crystal  symmetry  case  experimental value  functional  remark  result
V3Cs2O8  P4bm  -  -  r2SCAN+U  the magnetic order is undecided  net magnetic moment 0.08 μB/atom
CaLiSb  Pnma  -  -  r2SCAN+rVV10  -  net magnetic moment 0.00 μB/atom
(010) Cu15YGd4Ba10O35 surface  Pmmm  -  -  DFT-r2SCAN  -  surface energy 0.79 J/m2
Ca3SbBO3  P6_3/mmc  -  -  r2SCAN+rVV10  -  bulk modulus 69 GPa
(02-21) Al3TiTh2 surface  R-3m  -  -  DFT-r2SCAN  -  work function 3.34 eV
(0001) Al2Fe15Nd2 surface  R-3m  -  -  DFT-r2SCAN  -  surface energy 1.86 J/m2
SnLi2S3  C2/c  -  -  DFT-r2SCAN  -  formation energy -1.04 eV/atom
(110) B27 titanium monosilicide surface  -  -  -  DFT-r2SCAN  -  work function 4.06 eV
MgHgCd2Se4  I-42m  -  -  DFT-HSE06  -  calculated band gap 1.61 eV
(100) W2As3 surface  C2/m  -  -  DFT-r2SCAN  -  surface energy 0.70 J/m2
calcium selenite (CaSeO3)  P2_1/c  (100)-oriented surface  -  DFT-r2SCAN  -  ionization energy 6.26 eV
Hf2Mn3Ge  P63/mmc  -  -  DFT-r2SCAN  -  net magnetic moment 0.00 μB/atom
L21 MnCo2Ge  -  -  formation enthalpy -127 kJ/mol (give or take 0.031, at 298 K, by direct synthesis calorimetry)  DFT-r2SCAN  -  formation energy -0.27 eV/atom
Ca2Ru2O7  Fd-3m  -  -  DFT-HSE06  -  formation energy -1.77 eV/atom
TiHf7O16  P1  -  -  G0W0@r2SCAN, before the exciton  -  calculated band gap by G0W0, before the exciton 5.33 eV
sodium magnesium fluoride (NaMgF3)  Pm-3m  -  -  r2SCAN+rVV10  -  net magnetic moment 0.00 μB/atom
AlIn3Rh4  P4/mmm  -  -  DFT-r2SCAN  -  shear modulus 77 GPa; Young's modulus 202 GPa
(312) IrZr2 surface  I4/mcm  -  -  DFT-r2SCAN  -  surface energy 1.94 J/m2
manganese(II) arsenate (Mn3(AsO4)2)  P2_1/c  -  -  r2SCAN+U  -  calculated band gap 2.26 eV
Ni2Y3Si2  Immm  -  -  DFT-r2SCAN  -  density 5.19 g/cm³; energy above competing phases 25 meV/atom; states at Fermi level 0.59 per eV per atom
Te3Se  C2/m  (111) surface  -  r2SCAN+rVV10  -  work function 4.63 eV
MnMo5Ta6  Immm  -  -  PBEsol+DMFT at 600 K with a fixed double counting  -  magnetic ions' share of the states at the poorer edge of the gap by DMFT, taken as 0 if there is no gap or a wide band sets it 0.00 %
(061) Ir7Fe5 surface  Cmmm  -  -  DFT-r2SCAN  -  surface energy 2.36 J/m2
(210) Sn2Rh2Pr3 surface  Pbcm  -  -  DFT-r2SCAN  perhaps lowered by a distortion  surface energy 1.05 J/m2
InAuZr  F-43m  -  -  DFT-HSE06  -  calculated least direct gap 0.88 eV
(210) SnBaS2 surface  P2_1/c  -  -  DFT-r2SCAN  -  surface energy 0.38 J/m2
Cu2LiSbS4  I-42m  -  -  r2SCAN+rVV10  -  net magnetic moment 0.00 μB/atom
Be3ZnSe4  P-43m  -  -  AFQMC on cohesion (with the RPA's size correction)  -  cohesive energy by AFQMC 3.738 eV per atom; share of the cohesive energy that comes from correlation 31 %
GaHoO3  Pnma  -  -  DFT-r2SCAN  -  bulk modulus 206 GPa
OsLuSr2O6  P2_1/c  -  -  DFT-HSE06  -  calculated least direct gap 2.36 eV
VNb2C2  C2/m  -  -  r2SCAN+DMFT at 600 K with a fixed double counting, paramagnetic  -  paramagnet's gap by DMFT 0.0 eV; mass enhancement by DMFT 1.14; electronic heat capacity coefficient γ by DMFT, per formula unit 5.5 mJ/(mol K²); largest instantaneous local moment along one axis by DMFT 1.72 μB; paramagnet's largest lasting local moment along one axis by DMFT 0.11 μB
Ca2Ba2Sb2O  I4/mmm  -  -  the RPA on formation and cohesion (on r2SCAN's orbitals)  -  cohesive energy by the RPA 3.95 eV per atom; formation energy by the RPA -1.86 eV per atom